Calculations on AlZnSbS in R3m with PBEsol yield a c$_{44}$ of 25.95 GPa, a Poisson's ratio ν$_H$ in the Hill approximation of 0.289, a longitudinal acoustic velocity (polycrystalline average) of 4.732 km s⁻¹, a polycrystalline shear wave velocity of 2.577 km s⁻¹ and a Debye temperature from elastic constants of 296.0 K. Calculations on KAgHfF6 in P312 with PET-MAD-S 1.6 (machine-learned potential) (remark: without LO-TO splitting) yield an ω$_{max}$(Γ) of 573 1/cm. Calculations on Ga$_2$InZr$_6$N$_3$ in C2/m with HSE06 yield a DOS near E$_F$ (about ±0.4 eV) of 0.324 states/eV per atom. Calculations on Hg$_2$Pb$_4$Se$_2$TeS$_3$ in C2 (cell parameters taken from Cd$_4$Hg$_2$Se$_2$TeS$_3$) with PBEsol (remark: without LO-TO splitting) yield an ω$_{max}$(Γ) of 278 1/cm. Calculations on Si$_7$C in Amm2 (under +1.12% shear between [100] and [001]) with r2SCAN yield a DOS near E$_F$ (about ±0.2 eV) of 0.061 states/eV per atom, a strain energy of 0.589 meV/atom and a shear stress τ of 0.949 GPa. Calculations on CuLaMg in P4/nmm with MS0 yield a cell volume per atom of 23.3 Å³/atom. With HSE06, we obtain for VGeW in I4mm a theoretical band gap E$_g$ of 0.00 eV. Calculations on SrLi$_4$Sb$_2$ in R-3m with PET-OMAD-S (machine-learned potential) yield an E$_{form}$ of -0.80 eV per atom. With r2SCAN, we obtain for BiAg$_2$NaCl$_6$ in R3 an ε(0) of 10.6. Calculations on NbPbNO$_2$ in I4cm with HSE06 yield a highest Gamma-point phonon wavenumber of the calculated cell of 932.4 1/cm. Calculations on CuNiCo in P4mm with r2SCAN yield an a-axis lattice constant of 2.450 Å, a unit-cell parameter c of 10.93 Å, a theoretical density of 9.166 g/cm³ and a mean nearest-neighbour distance of 2.450 Å. Calculations on In$_3$Se$_2$S$_2$ in C2/m with HSE06 yield a DOS near E$_F$ (about ±0.2 eV) of 0.176 states/eV per atom, an isotropic shear modulus μ (Hill approximation) of 28.60 GPa, a Hill Young's modulus E$_H$ of 71.22 GPa, a Poisson's ratio ν$_H$ in the Hill approximation of 0.245, a longitudinal acoustic velocity (polycrystalline average) of 3.888 km s⁻¹ and a polycrystalline shear wave velocity of 2.259 km s⁻¹. With MACE-MPA-0 (machine-learned potential), we obtain for In2GaNSb2 in P3m1 a c$_{44}$ of 14.74 GPa, a Poisson's ratio ν$_H$ in the Hill approximation of 0.379, a longitudinal acoustic velocity (polycrystalline average) of 3.523 km s⁻¹, a polycrystalline shear wave velocity of 1.553 km s⁻¹ and a Debye temperature from elastic constants of 174.6 K. With LDA, we obtain for TaKO$_3$ in R-3 (remark: doubtful: it includes the strain energy of another functional's geometry) a relative energy vs. the Pm-3m polymorph of 80.72 meV/atom. With PET-OMat-S (machine-learned potential), we obtain for MgHgCd$_2$S$_4$ in R3m a cell volume per atom of 25.6 Å³/atom. With HISS, we obtain for AuSr$_2$O$_4$ in I4/mmm a DOS near E$_F$ (about ±0.2 eV) of 0.043 states/eV per atom. Calculations on Hf2Zr3Ga in P4/mmm with PET-OMat-S (machine-learned potential) yield a K$_0$ of 93 GPa. With N12, we obtain for CdPbBr$_2$I$_2$ in C2/m (remark: doubtful) a harmonic average of the effective mass of holes over crystal directions of 0.943 mₑ. With WC, we obtain for CsBrF$_2$ in Pnnm (+1.5% (010) biaxial strain) a strain energy of 0.872 meV/atom and a ⟨σ$_∥$⟩ (tension positive) of 0.341 GPa. With HSE06, we obtain for LuCuO2 in R-3m (-1% biaxial strain in the (10-10) plane) a theoretical lowest direct band-gap energy E$_{dir}$ of 4.052 eV, a strain energy of 2.683 meV/atom and a ⟨σ$_∥$⟩ (tension positive) of -2.963 GPa. With LDA, we obtain for L12 Pt$_3$Hf in Pm-3m (remark: without LO-TO splitting) an ω$_{max}$(Γ) of 173 1/cm. With PBEsol, we obtain for stishovite (SiO$_2$) (remark: without LO-TO splitting) an ω$_{max}$(Γ) of 926 1/cm. Experiment gives it a highest zone-centre phonon of 967 cm⁻¹ (rutile (stishovite), Raman scattering). With PBEsol, we obtain for Ag$_2$Cu$_3$Sr in P6/mmm an isotropic shear modulus μ (Hill approximation) of 34.49 GPa, a Hill Young's modulus E$_H$ of 91.51 GPa, a c$_{11}$ of 120.8 GPa, a c$_{12}$ of 61.52 GPa, a c$_{13}$ of 66.67 GPa and a c$_{33}$ of 171.2 GPa. With optB88-vdW, we obtain for Al$_3$GaAs$_3$Sb in P3m1 a softest optical mode frequency at q = 0 (negative if unstable) of 50.70 1/cm. Calculations on LiYLuF7 in Amm2 with HSE12 yield a theoretical band gap E$_g$ of 8.77 eV. Calculations on KRbNa2S2 in P4mm with WC yield a cell volume per atom of 26.7 Å³/atom. Calculations on Ga$_3$InAs$_2$Sb$_2$ in Amm2 with B3LYP+SOC yield a cell volume per atom of 28.7 Å³/atom. With PET-OMAD-S (machine-learned potential), we obtain for SnAlV$_3$Nb$_3$ in R3 a cell volume per atom of 15.9 Å³/atom. With LDA, we obtain for Na2SrBiF in P4/mmm a softest optical mode frequency at q = 0 (negative if unstable) of 70.91 1/cm. Calculations on Lu$_3$MgN in Pm-3m with PBEsol yield a K$_0$ of 85 GPa. With r2SCAN, we obtain for Pb$_2$SiGe$_2$ in Cm (cell parameters taken from Sn$_2$SiGe$_2$) a DOS near E$_F$ (about ±0.2 eV) of 0.117 states/eV per atom. Calculations on LiAt in F-43m with r2SCAN yield a cell volume per atom of 36.4 Å³/atom.